First-principles data

According to DFT-r2SCAN, Sr2PdAg (space group P4/mmm, No. 123) has a formation energy of -0.40 eV per atom. According to HSE12s, L21 VNi2Ga has a lowest optical phonon at the zone centre (negative if imaginary) of 164.8 cm⁻¹. According to DFT-PBEsol, MgCd2Se2Te (space group Imm2, No. 44) has a volume of 29.5 Å³ per atom. At the DFT-HSE06 level, Ba2Ac2O4IBr (space group Amm2, No. 38) (remark: doubtful: it includes the strain energy of another functional's geometry) shows an energy of mixing from BaAcO2I and BaAcO2Br in the I4mm structure of 2.290 meV/atom. According to DFT-PBEsol, Rb2AgInBr4 (space group P2/m, No. 10) (remark: doubtful) has a mean electron effective mass of 0.67 electron masses. At the SevenNet-l3i5+D3(BJ) (machine-learned potential) level, InGaAl4P6 (space group P3m1, No. 156) (-1% biaxial strain in the (0001) plane) shows an energy relative to the unstrained cell of 2.287 meV/atom and a mean in-plane stress, positive in tension of -1.781 GPa. According to DFT-r2SCAN, HgBeZn2S4 (space group R3m, No. 160) has a calculated band gap of 1.42 eV. According to mBEEF, LaP2O4I (space group P4/mmm) (remark: doubtful: it relaxed to a cell whose proportions differ from the given one's by over 8%) has a density of states within about 0.2 eV of the Fermi level of 0.370 states/eV per atom. According to DFT-r2SCAN, Au2Al2SeS3 (space group P1, No. 1) has a hole mass (harmonic mean over directions) of 0.444 m_e, a highest zone-centre vibration of the computed cell of 436.5 cm⁻¹ and an energy of mixing from AuAlS2 and AuAlSe2 in the C2/c structure of 8.787 meV/atom. At the DFT-PBEsol level, NiAs-type IrSn shows a calculated band gap of 0.00 eV. At the DFT-r2SCAN level, Zr2Co2FeNi (space group C2/m, No. 12) shows a lowest optical phonon at the zone centre (negative if imaginary) of 124.9 cm⁻¹. At the GLLB-SC level, zinc silicon nitride (space group I-42d, No. 122) shows a calculated smallest direct gap of 5.190 eV. At the PET-OMat-S (machine-learned potential) level, nitinol (space group P4/nmm, No. 129) shows a lowest optical phonon at the zone centre (negative if imaginary) of 144.1 cm⁻¹. According to SevenNet-0 (machine-learned potential), K2Li2TiS4 (space group C222, No. 21) has a formation energy of -1.40 eV per atom. According to DFT-PBEsol, GaAl2B2N5 (space group R3m, No. 160) (-1.5% biaxial strain in the (0001) plane) has an energy relative to the unstrained cell of 6.942 meV/atom and a mean in-plane stress, positive in tension of -8.403 GPa. According to DFT-r2SCAN, SrZrPd2 (space group P4/mmm, No. 123) (-1% biaxial strain in the (001) plane) (remark: doubtful: the k-mesh, or the interpolation on it, may be too coarse; without LO-TO splitting) has a highest zone-center phonon frequency of 179 cm⁻¹. At the DFT-r2SCAN level, Zn2Sn2Sb3P (space group C2, No. 5) (remark: doubtful: the gap is so narrow that the bands may be inverted) shows a mean electron effective mass of 0.03 electron masses. According to DFT-r2SCAN, zirconium germanate (space group I41/a, No. 88) (+4.5% biaxial strain in the (001) plane) has a lattice constant a of 5.092 Å, a lattice constant c of 10.21 Å, a density of 5.718 g/cm³, a mean distance to the nearest neighbour of 1.874 Å, a shortest distance from Ge to its first shell of neighbours of 1.801 Å and a longest distance from Ge to its first shell of neighbours of 1.801 Å. As measured, unstrained ZrGeO4 (I41/a) has a = 4.866, c = 10.55 Å. According to DFT-r2SCAN, HfTiIr6 (space group Fm-3m, No. 225) has a volume of 14.8 Å³ per atom. According to DFT-r2SCAN, Ga3AlSeTe3S2 (space group Cm, No. 8) has an energy of mixing from Ga3AlSeTe5 and Ga3AlSeS5 in the Cm structure of 58.51 meV/atom. According to DFT-PBEsol, MgIrAgAl (space group F-43m) has a bulk modulus of 143 GPa. At the DFT-HSE06 level, In4AuSb5 (space group Imm2, No. 44) shows a density of states within about 0.4 eV of the Fermi level of 0.341 states/eV per atom. According to DFT-HSE06, In4GaAl3Sb8 (space group I-4m2, No. 119) (remark: doubtful: it includes the strain energy of another functional's geometry) has a formation energy of -0.24 eV per atom. At the DFT-r2SCAN level, PbGe (space group P63mc) (on the lattice of SnGe) shows a density of states within about 0.2 eV of the Fermi level of 0.063 states/eV per atom. At the DFT (LDA) level, Sc2InAlN4 (space group R-3m, No. 166) (-1% uniaxial strain along [0001]) shows a calculated smallest direct gap of 2.082 eV. According to DFT-PBEsol, Sc3Ir2Ga (space group P4/mmm, No. 123) has a volume of 16.8 Å³ per atom. According to PET-OMAD-S (machine-learned potential), Cu5Ag (space group P-6m2, No. 187) has a bulk modulus of 146 GPa. According to DFT (LDA), RhCu2 (space group P-3m1, No. 164) has a calculated band gap of 0.00 eV. At the DFT-PBEsol level, Hf2GeN4 (space group I-42d) shows a static dielectric constant of 30.7. According to BEEF-vdW, CuAuZnSiSe4 (space group I-4, No. 82) (remark: doubtful: the gap is so narrow that the bands may be inverted) has a hole mass (harmonic mean over directions) of 0.125 m_e. According to DFT-PBEsol, Ga7PBi6 (space group I-4m2, No. 119) has a volume of 29.8 Å³ per atom. According to evGW0@r2SCAN, lead hafnate (space group Cm, No. 8) has a calculated band gap of 3.48 eV. Experimentally, PbHfO3 (perovskite, Pbam) has a band gap of 3.4 eV (optical measurement).